Simulation summary

| Crystal | Symmetry | Case | Functional | Result | measured |
|---|---|---|---|---|---|
| Al4GaInN6 | Cm | neutral missing aluminum atom (VAl) (site 3 of 4), 24-atom cell | r2SCAN | average outward breathing displacement of the defect's nearest neighbours 0.199 angstrom; largest displacement magnitude among host-lattice atoms 0.228 angstrom | - |
| stishovite (SiO2) | P42/mnm | (001) surface, 8.0 Å film | r2SCAN | electron affinity (EA) 3.66 eV | SiO2 (amorphous): electron affinity = 0.9 eV (300 K, approximate) |
| InBiS3 | P2_1/m | - | optB88-vdW | computed smallest direct gap 1.510 eV | InBiS3 (Pnma): band gap = 1.3 eV (film, 500 nm, optical absorption) |
| NaLiN2O6 | R-3 | - | AM05 | electron effective mass m* 3.06 m₀ | - |
| (0001)-oriented phenacite-type Ge3N4 surface | - | 6.2 Å film | HSE06@PBE | electron affinity (EA) 4.64 eV | - |
| Pt3TeSSe4 | Cm | neutral tellurium-on-platinum antisite (TePt) (next to 2 S and 4 Se), 27-atom cell, from the pure elements | rev-vdW-DF2 | defect formation energy 1.41 eV | - |
| HfSnS3 | Pnma | - | PET-MAD-S 1.6 (machine-learned potential) | volume 24.8 Å³/atom | volume = 23.42 Å³/atom (diffraction) |
| VO2 | - | (100) slab, about 9 Å thick | PBE | work function 5.83 eV | - |